Pt2Sn2S4Te3Se, two-dimensional crystal, uniaxial Δa/a0 = +3%, with a the shortest lattice vector; GGA-PBEsol; energy relative to the unstrained cell: 6.296 meV/atom; uniaxial stress, positive in tension: 1.725 N/m
cubic In7Pt3 [Im-3m, No. 229]; r²SCAN; volume: 22 Å³/atom [expt.: volume = 20.95 Å³/atom (293 K, diffraction)]
Hf2Ag [I4/mmm]; GGA-PBE; density of states within about 0.2 eV of the Fermi level: 0.410 states/eV per atom; mean Fermi velocity: 4.694 10⁵ m/s
tetragonal Ga4PBi2Sb [I-42m, No. 121], pressurized to 1 GPa; GGA-PBEsol; change in volume: -1.823 %
tetragonal Pb2RbCsCl6 [P4/mmm, No. 123]; GGA-PBEsol; formation energy: -1.5 eV/atom
wurtzite CdSe; LAK; bulk modulus: 49 GPa [expt.: bulk modulus = 55 GPa]
orthorhombic PdBi [Cmc2_1, No. 36], uniaxial [100] strain of +1%; GGA-PBE; volume: 22 Å³/atom [expt.: unstrained PdBi (Cmc21): volume = 20.90 Å³/atom (diffraction)]
monoclinic TiSiN2O [Cc, No. 9]; SevenNet-l3i5 (machine-learned potential); bulk modulus: 116 GPa